beta-Si3N4 (space group P63/m), at 9 GPa by GGA-PBEsol → volume 10.1 Å³ per atom [expt.: Si3N4 (P63/m) at ambient pressure: volume = 10.39 Å³/atom (150 K, diffraction)]
WMoN$_2$ (space group #164) by PET-OMat-S (machine-learned potential) (remark: without LO-TO splitting) → top optical phonon 565 cm⁻¹
Sc$_2$Au$_2$O$_3$Se$_3$ (space group #5), -1% uniaxial strain along [100] by PET-OMAD-S+D3(BJ) (machine-learned potential) → volume 16.7 Å³ per atom
GeSi$_3$ (space group #160) by GW (G₀W₀@PBE) → calculated smallest direct gap 1.814 eV
Sr3V2O5Br2 (space group I4/mmm) by GGA-PBEsol → energy of formation -2.56 eV per atom
MgZnSe$_2$ (space group #156), +1.5% uniaxial strain along [0001] by SevenNet-l3i5 (machine-learned potential) → volume 25.6 Å³ per atom
NaCrTe$_2$ (space group #166) by SevenNet-0 (machine-learned potential) → bulk modulus 34 GPa
titanium orthosilicate (TiSiO$_4$) (space group #12), -1.5% uniaxial strain along [010] by r²SCAN → volume 9.9 Å³ per atom
PtFe (space group Pm-3m), on the lattice of CoFe by GGA-PBEsol → mean distance to the nearest neighbour 2.424 Å, mean distance from the Pt site to its 8 nearest neighbours 2.424 Å
Cs2ZrBr3I3 (space group R3m), +3% biaxial strain in the (0001) plane by GGA-PBEsol → hole mass (harmonic mean over directions) 0.794 m_e, energy relative to the unstrained cell 3.995 meV/atom, mean in-plane stress, positive in tension 0.488 GPa
In4P3As (space group R-3m), -1.6% biaxial strain in the (10-10) plane by GGA-PBEsol → strain normal to the (10-10) plane 1.517 %
In$_4$GaAs$_5$ (space group #119) by PET-OMAD-S (machine-learned potential) → energy of formation -0.21 eV per atom
In$_5$Sb$_4$Bi (space group #160), +1.5% uniaxial strain along [0001] by DFT-LDA → calculated band gap 0.00 eV
platinum monosilicide (PtSi) (space group #225) by PET-OMAD-S (machine-learned potential) → volume 15.5 Å³ per atom [expt.: PtSi (Pnma): volume = 14.79 Å³/atom (diffraction)]
Ni$_3$Cu$_3$Sn$_2$ (space group #6), -1% uniaxial strain along [100] by MACE-MPA-0 (machine-learned potential) → volume 13.5 Å³ per atom
ZrTiSiGe (space group #6), +1.5% biaxial strain in the (001) plane, other dimensions held by GGA-PBEsol → density of states within about 0.2 eV of the Fermi level 0.285 states/eV per atom, energy relative to the unstrained cell 6.759 meV/atom, mean in-plane stress, positive in tension 4.815 GPa
rock-salt indium mononitride (space group #225) by DFT-LDA (remark: without LO-TO splitting) → top optical phonon 278 cm⁻¹ [expt.: InN (F-43m): highest zone-centre phonon = 457 cm⁻¹ (film, Raman scattering)]
La$_2$TiFeO$_6$ (space group #123) by MACE-MPA-0 (machine-learned potential) (remark: without LO-TO splitting) → top optical phonon 604 cm⁻¹
GeC3O8 (space group C2) by AM05 → hole mass (harmonic mean over directions) 2.148 m_e
W3MoO12 (space group P4mm), at 8 GPa by GGA-PBEsol (remark: doubtful) → mean distance to the nearest neighbour 1.803 Å, shortest distance from Mo to its first shell of neighbours 1.702 Å
Ti2V2Si3Ge (space group Pmm2) by PET-MAD-S 1.6 (machine-learned potential) → bulk modulus 130 GPa
InSi2PO8 (space group I-4m2) by GGA-PBEsol → volume 9.7 Å³ per atom
MgCdZn$_2$S$_4$ (space group #6), +3% biaxial strain in the (001) plane by HSE06@PBE → calculated smallest direct gap 2.678 eV
Mg3SnSi2N6 (space group P31m), +2% biaxial strain in the (11-20) plane, other dimensions held by GGA-PBE → mean distance to the nearest neighbour 1.870 Å, shortest distance from Sn to its first shell of neighbours 2.017 Å, longest distance from Sn to its first shell of neighbours 2.280 Å
berndtite (stannic sulfide) (space group #164) by PBE+D3(BJ) → calculated smallest direct gap 1.739 eV [expt.: smallest direct gap = 2.88 eV (optical measurement)]
In$_2$GaAlS$_6$ (space group #187), at 1 GPa by r²SCAN → calculated band gap 0.83 eV
1T-titanium(IV) selenide by rev-vdW-DF2 → energy of formation -1.15 eV per atom
Ag$_2$ZrWO$_6$ (space group #148) by HSE06@PBE → calculated smallest direct gap 3.352 eV
t-hafnium(IV) oxide, +1.5% shear strain between [001] and [100] by PET-OMat-S (machine-learned potential) → lowest optical phonon at the zone centre (negative if imaginary) 54.26 cm⁻¹
HfTi$_7$Si$_7$Ge (space group #6) by PET-OMat-S (machine-learned potential) → volume 15.4 Å³ per atom
ScTaSnAs (space group Pmmn) by DFT-LDA → density of states within about 0.2 eV of the Fermi level 0.675 states/eV per atom
Hf$_3$ZrS$_6$Se$_2$ (space group #6), +4.5% biaxial strain in the (001) plane by PBE+D3(BJ) → lattice constant a 6.582 Å, lattice constant b 3.805 Å, lattice constant c 11.45 Å, density 5.658 g/cm³, mean distance to the nearest neighbour 2.595 Å, shortest distance from Zr to its first shell of neighbours 2.576 Å